Simulation summary

Fe5CoGa2 (#123) by DFT (r2SCAN) → mean atomic volume 12.1 Å3/atom
MnTi2GeO6 (#146) by r2SCAN+U → site magnetic moment (max.) 4.20 μB, magnetization 0.00 T, energy of the lowest non-ferromagnetic order relative to the ferromagnetic state -1 meV per magnetic atom
Ca2Ag2In (P4/mbm) by DFT (r2SCAN) → total magnetic moment per atom 0.00 μB per atom
NaVWO6 (#11) by DFT (r2SCAN) → total magnetic moment per atom 0.00 μB per atom
MgAl2S4 (Pc) by DFT (r2SCAN) → mean atomic volume 22.2 Å3/atom [measured: MgAl2S4 (Pnma): volume = 19.10 Å³/atom (diffraction)]
HgAl2O4 (P212121) by DFT (r2SCAN) → mean atomic volume 13.2 Å3/atom
MoBe (#221) by DFT (r2SCAN) → enthalpy of formation 0.23 eV/atom
CsBiFe2O5 (Pmc21) by r2SCAN+U → total magnetic moment per atom 0.00 μB per atom
iron(III) iodate (Fe(IO3)3) (#148) by r2SCAN+rVV10 → enthalpy of formation -0.60 eV/atom
TaMoTe2Se2 (P-3m1) by r2SCAN+rVV10 → total magnetic moment per atom 0.12 μB per atom
copper(I) sulfide (Cu2S) (#5), non-spin-polarized by DFT (r2SCAN) → mass density 5.40 g/cc, energy of cohesion 3.75 eV/atom, Fermi-level density of states 0.01 per eV per atom [measured: Cu2S (chalcocite, monoclinic, P21/c): density = 5.7 g/cm³; Cu2S (phase not stated): cohesive energy = 3.55 eV per atom (heats of formation)]
Na2RuVO6 (#1) by DFT (r2SCAN) → mean atomic volume 10.7 Å3/atom
LaMn3Co9B6 (#160) by DFT (r2SCAN) → enthalpy of formation -0.29 eV/atom
FeIn2O4 (#141) by r2SCAN+U → theoretical band gap 0.41 eV
TlCuHgTeSe (#62) by r2SCAN+rVV10 → mean atomic volume 26.6 Å3/atom
BaCd2 (Imma) by DFT (r2SCAN) → theoretical band gap 0.00 eV
V2Fe7Al3 (#139) by DFT-PBE → mean atomic volume 11.5 Å3/atom
FeBrCl (#10), element: Fe by PBEsol+U+V → average U value from linear response theory 5.58 eV, mean extended Hubbard parameter V for metal–ligand pairs (linear response) 0.07 eV, fraction of d character at the top of the valence band in PBEsol+U+V 11 %
ThIrPtB (#153) by DFT (r2SCAN) → shear elastic modulus 38 GPa, modulus of elasticity in tension 105 GPa
TlLuF6 (#38) by optB86b-vdW → mean atomic volume 11.8 Å3/atom
hexagonal GST124 by optB86b-vdW → enthalpy of formation -0.11 eV/atom [measured: formation enthalpy = -79.14 kJ/mol, or -0.1172 eV/atom (layered tetradymite-like, 298 K, silver-saturated, extrapolated from 455-505 K, EMF of galvanic cells)]
Ni5Cr2O8 (#71) by r2SCAN+U → mass density 6.06 g/cc, energy relative to the most stable decomposition products 56 meV atom⁻¹
Cs3CoFeO5 (#7) by r2SCAN+rVV10 → site magnetic moment (max.) 3.24 μB, magnetization 0.00 T, energy of the lowest non-ferromagnetic order relative to the ferromagnetic state -406 meV per magnetic atom
NaCuMnS2 (P21/m) by DFT (r2SCAN) → enthalpy of formation -0.95 eV/atom